First-principles data

[HSE06+D3] hexagonal K₃Sb: cell volume per atom = 39.4 Å³ per atom [experiment: volume = 42.02 Å³/atom (diffraction)]
[optB86b-vdW] orthorhombic BaCl₂: cell volume per atom = 28.8 Å³ per atom [experiment: volume = 29.24 Å³/atom (diffraction)]
[r2SCAN] Sr2Co(BO3)2 (C2/m): cell volume per atom = 11.4 Å³ per atom
[r2SCAN+rVV10] AgGaTe₃Zn (C222₁, No. 20): cell volume per atom = 29.5 Å³ per atom
[r2SCAN+rVV10] HgPd₆Te₂ (I4mm, No. 107): cell volume per atom = 18.7 Å³ per atom
[r2SCAN] F₂SSr₂ (P3̄m1, No. 164): cell volume per atom = 20.7 Å³ per atom
[r2SCAN+rVV10] SbSn₄Te₃ (R3̄m, No. 166): cell volume per atom = 30.6 Å³ per atom
[r2SCAN] YHf2N3 (I4/mmm): cell volume per atom = 12.4 Å³ per atom
[r2SCAN] skutterudite-type NiP₃: cell volume per atom = 14.8 Å³ per atom [experiment: volume = 14.92 Å³/atom (diffraction)]
[r2SCAN+rVV10] HfOZr₂ (Pnna, No. 52): cell volume per atom = 17.6 Å³ per atom
[r2SCAN+U] Bi₄Ni₃O₁₆Zn₃ (P2₁/c, No. 14): cell volume per atom = 12.5 Å³ per atom
[r2SCAN+U] elpasolite CrF₆NaRb₂: cell volume per atom = 14.8 Å³ per atom [experiment: volume = 14.91 Å³/atom (diffraction)]
[r2SCAN+U] LiTlNiF6 (P42nm): cell volume per atom = 12.3 Å³ per atom
[r2SCAN] TmVO4 (I41/amd): cell volume per atom = 12.8 Å³ per atom [experiment: volume = 12.66 Å³/atom (diffraction)]
[r2SCAN+U] Mg₂O₈Sn₃ (P6₃mc, No. 186): cell volume per atom = 12.1 Å³ per atom
[r2SCAN+rVV10] Sr5Bi2Sb2 (Cmce): cell volume per atom = 36.1 Å³ per atom
[r2SCAN] hexagonal MnPtGa (P63/mmc): cell volume per atom = 15.1 Å³ per atom [experiment: volume = 15.08 Å³/atom (diffraction)]
[r2SCAN+rVV10] GaAl4Sb5 (R3m): cell volume per atom = 29.1 Å³ per atom
[r2SCAN] In₅IrNa (P4/mmm, No. 123): cell volume per atom = 22.9 Å³ per atom
[PBEsol] CSnV₂ MAX phase: cell volume per atom = 13.2 Å³ per atom
[r2SCAN] Ag₂BaZn₃ (P6/mmm, No. 191): cell volume per atom = 21.1 Å³ per atom
[r2SCAN] Zn4B6O13 (I-43m): cell volume per atom = 9.0 Å³ per atom [experiment: volume = 9.07 Å³/atom (160 K, diffraction)]
[r2SCANh] pyrochlore O₇Sn₂Tb₂: cell volume per atom = 12.7 Å³ per atom
[r2SCAN+rVV10] AgBiOTe (P4/nmm, No. 129): cell volume per atom = 20.9 Å³ per atom
[r2SCAN+rVV10] Ga₂Ir (Cmcm, No. 63): cell volume per atom = 15.2 Å³ per atom [experiment: volume = 15.32 Å³/atom (diffraction)]
[r2SCAN] AgAl₂Y (Cmcm, No. 63): cell volume per atom = 19.7 Å³ per atom
[r2SCAN] PtRhSr₄ (C2/c, No. 15): cell volume per atom = 32.4 Å³ per atom
[r2SCAN+rVV10] CFe₂ (Pnnm, No. 58): cell volume per atom = 9.4 Å³ per atom
[r2SCAN+rVV10] SbTe2 (P-3m1): cell volume per atom = 31.6 Å³ per atom
[r2SCAN] Chevrel-phase Mo₆S₈Y: cell volume per atom = 18.2 Å³ per atom
[r2SCAN] Ba₃O₆Y₂ (I4/mmm, No. 139): cell volume per atom = 18.7 Å³ per atom
[r2SCAN] As₄Ta₅ (I4/m, No. 87): cell volume per atom = 18.5 Å³ per atom [experiment: volume = 18.29 Å³/atom (diffraction)]